Calculated properties

Cs2LiInCl6 (R-3m) by DFT-PBEsol => hole effective mass (harmonic mean over directions) 1.571 m_0
Ge4SSe2Te (Cm) by rev-vdW-DF2 => mean atomic volume 24 Å³ per atom
AgAl (R-3m), +0.8% uniaxial strain along [0001] by DFT-PBE => mean atomic volume 17 Å³ per atom
Mg2Cu (P6_222) by DFT (r2SCAN) => electronic density of states near the Fermi level (within about 0.4 eV) 0.306 states/eV per atom
FeCoNiAl (P4mm) by DFT-PBEsol => electronic density of states near the Fermi level (within about 0.2 eV) 0.918 states/eV per atom, average Fermi velocity 2.301 10⁵ m/s, degree of spin polarisation around E_F -59.85 %, maximum local spin moment 2.751 Bohr magnetons
GaVS2Se2 (Pm), +3.6% shear strain between [001] and [010] by DFT (LDA) => magnetic moment per atom 0.0 Bohr magnetons per atom
LaBiAl2O6 (I-42m) by DFT-PBE => electron effective mass m* 0.31 m_0
rutile-type ZnF2 by DFT-PBE => electron effective mass m* 0.43 m_0
BaSrTi2O6 (Fm-3m), +1.5% biaxial strain in the (001) plane by PBE0 => calculated bandgap energy 3.9 eV [experiment: Ba0.5Sr0.5TiO3 (alloy, Pm-3m): optical gap 3.2 eV (film, spin-coated at 8000 rpm on Si(100), annealed 850 C, reflectance Tauc plot)]
MgCdZn2O4 (P4mm) by r²SCAN+rVV10 => electronic density of states near the Fermi level (within about 0.2 eV) 0.055 states/eV per atom
Pd2SeTe, sheet by DFT-PBEsol (remark: doubtful) => vacuum work function 5.0 eV
TlAgSe (P4/mmm), at 15 GPa by DFT-PBEsol => lattice parameter along the a axis 3.497 Å, c-axis length 5.460 Å, crystallographic density D_x 9.730 g/cm³, ⟨d_NN⟩ 2.558 Å [experiment: TlAgSe (TiNiSi type, Pnma) at ambient pressure: density 8.93 g/cm³ (X-ray diffraction)]
zinc-blende AlAs (F-43m), +3% uniaxial strain along [001] by DFT (r2SCAN) => energy relative to the unstrained structure 5.367 meV atom⁻¹, uniaxial normal stress (compression negative) 2.601 GPa
HfTi3Si4 (Pm), +2.4% biaxial strain in the (001) plane by DFT-PBE => lattice parameter along the a axis 5.200 Å, cell length b 3.768 Å, c-axis length 6.513 Å, crystallographic density D_x 5.652 g/cm³, ⟨d_NN⟩ 2.547 Å, minimum first-shell coordination distance d_min of Si 2.453 Å
Al2PSb (R3m) by DFT-PBEsol (remark: doubtful) => electron effective mass m* 0.16 m_0
vacancy-ordered double perovskite Cs2SnCl6 (Fm-3m) by GLLB-SC => electron effective mass m* 0.73 m_0
Ta2O5 (Pmmn), +2.25% biaxial strain in the (010) plane by DFT-PBE => hole effective mass (harmonic mean over directions) 2.442 m_0, energy relative to the unstrained structure 11.68 meV atom⁻¹, average in-plane stress (tensile positive) 5.768 GPa
LiBr (P63/mmc) by DFT-PBE (remark: doubtful) => hole effective mass (harmonic mean over directions) 1.556 m_0
CdZn3O4 (P3m1) by SevenNet-l3i5 (machine-learned potential) => mean atomic volume 13 Å³ per atom
Lu3Si2F (P-4m2) by PET-MAD-S 1.6 (machine-learned potential) (remark: doubtful: it relaxed to a cell whose proportions differ from the given one's by over 8%) => formation energy per atom -1.1 eV per atom
SnSi3O8 (P2/m), -1.6% biaxial strain in the (001) plane by DFT-PBEsol => electron effective mass m* 0.45 m_0
VNbC2 (P-6m2), -1% biaxial strain in the (0001) plane by PET-OMat-S (machine-learned potential) => lowest Γ-point phonon frequency excluding acoustic modes (imaginary reported as negative) 185.5 cm-1
Cu3Au-type Ni3Pt by DFT-PBE => electronic density of states near the Fermi level (within about 0.2 eV) 1.573 states/eV per atom, degree of spin polarisation around E_F -65.70 %, maximum local spin moment 0.723 Bohr magnetons
BaHf3O6 (P4/mmm) by DFT (r2SCAN) => electronic density of states near the Fermi level (within about 0.2 eV) 0.478 states/eV per atom
AlOCl, sheet by WC => calculated bandgap energy 5.9 eV
Fe5Co2PdNi2 (P4/mmm), +1.5% uniaxial strain along [001] by DFT-PBE => mean atomic volume 12 Å³ per atom
Al2PAs (R3m), +1.5% biaxial strain in the (0001) plane by DFT-PBEsol (remark: without LO-TO splitting) => highest Γ-point phonon frequency 412 cm-1
Mg4TeSe3 (R3m), -3% biaxial strain in the (0001) plane, other dimensions held by SevenNet-0 (machine-learned potential) => energy relative to the unstrained structure 17.83 meV atom⁻¹, average in-plane stress (tensile positive) -3.525 GPa
SnSi3 (Fmm2), +1% uniaxial strain along [001] by DFT (LDA) (remark: without LO-TO splitting) => highest Γ-point phonon frequency 482 cm-1
WMoSi4 (P2), +1.5% biaxial strain in the (100) plane, other dimensions held by DFT-PBEsol => energy relative to the unstrained structure 10.27 meV atom⁻¹, average in-plane stress (tensile positive) 8.049 GPa
BeZn3O4 (P3m1) by DFT-PBEsol => hole effective mass (harmonic mean over directions) 0.702 m_0
monoclinic HfO2, -2% biaxial strain in the (001) plane by mBJ => calculated lowest direct band-gap energy E_dir 5.831 eV [experiment: unstrained HfO2 (monoclinic, P21/c): smallest direct gap 5.61 eV (powder, 300 K, diffuse reflectance)]